Simulation summary

* triclinic AsB5P2Sb2 [#1], P1 site ordering, fraction of unlike pairs = 56%: PBEsol electron effective mass 0.29 m₀
* tetragonal Al4As3GaP2 [#119]: SG4 (remark: doubtful) electron effective mass 0.31 m₀
* monoclinic C5H5FBrN [#11], under 1.5 GPa pressure: HSE06+D3 (remark: doubtful) electron effective mass 1.99 m₀
* triclinic GaInSe3TeZn [#1], +1.2% strain applied along the [100] axis: PBEsol+D3(BJ) electron effective mass 0.13 m₀
* trigonal Al3O14SbSi2Sr3 [#150]: HSE06 electron effective mass 0.47 m₀
* hexagonal F4O2Os [#169], +1% biaxial strain parallel to (0001): rVV10 electron effective mass 3.54 m₀
* AgGaP2Se6 [P-31c], +1% biaxial strain in the (0001) plane, other dimensions held: r2SCAN+D3(BJ) electron effective mass 0.22 m₀
* rhombohedral Ag2MnO6Te [#146]: mBEEF electron effective mass 0.55 m₀
* orthorhombic CaMgO10Ti4 [#38], +0.5% strain applied along the [001] axis: PBEsol (remark: doubtful) electron effective mass 1.25 m₀
* orthorhombic LaMgNO [#29]: PBEsol (remark: doubtful) electron effective mass 1.50 m₀
* α-V2O5 [Pmmn]: LDA electron effective mass 2.54 m₀
* orthorhombic O6Si2Zr [#21], under 5 GPa pressure: SCAN electron effective mass 0.58 m₀
* C6H18Cl4P2Si [P21/c]: PBEsol+D3 (remark: doubtful) electron effective mass 2.09 m₀
* monoclinic Mo4SeTe7 [#8]: r2SCAN+rVV10 (remark: doubtful) electron effective mass 0.65 m₀
* tetragonal AsKMgO4 [#82]: WC electron effective mass 0.53 m₀
* trigonal F6HfLiNa [#149]: r2SCAN (remark: doubtful) electron effective mass 4.81 m₀
* monoclinic C16H8Br2N2O2 [#14]: r2SCAN+rVV10 (remark: doubtful) electron effective mass 6.79 m₀
* rhombohedral BiLaO6PbZr [#146]: r2SCAN electron effective mass 0.94 m₀
* K2Ba2SbBi [P4mm]: r2SCAN electron effective mass 0.26 m₀
* InGaP2 [P3m1], +3% biaxial strain in the (0001) plane: r2SCAN electron effective mass 0.17 m₀ [experiment: InGaP2 (alloy, F-43m): electron mass 0.092 m_e (film, optically detected cyclotron resonance)]
* Bi2Ge2Se5, 2D form, under an in-plane biaxial strain of +1%: mTASK (remark: doubtful: the cell may not be fully relaxed) electron effective mass 0.14 m₀
* MgSn2I6 [C2/m]: MS-PBEl electron effective mass 0.46 m₀
* tetragonal calcium indium oxide (CaIn2O4) [#139]: SCAN electron effective mass 0.22 m₀
* orthorhombic beryllium silicon nitride [#33], +0.75% biaxial strain parallel to (001): rSCAN electron effective mass 0.48 m₀
* tetragonal Se4SiZr [#141]: r2SCAN electron effective mass 0.27 m₀
* orthorhombic C6H11NO2 [#33], under 8 GPa pressure: r2SCAN electron effective mass 1.80 m₀
* tetragonal Ba3GeS4 [#123], same cell size and shape as Ba3SnS4: mBJ electron effective mass 0.34 m₀
* chalcopyrite CuAlSe2 [I-42d], -1% uniaxial strain along [001]: r2SCAN electron effective mass 0.15 m₀
* monoclinic C10H4N2S2 [#14], +2% biaxial strain parallel to (010): HSE06+D3(BJ) electron effective mass 2.40 m₀
* GeCl3F3Si [C2/m], at 3 GPa: LDA electron effective mass 0.83 m₀
* monoclinic Ag4AlGa3S8 [#5]: PBEsol electron effective mass 0.15 m₀
* orthorhombic GeHf2O8Sn [#65]: LDA electron effective mass 0.34 m₀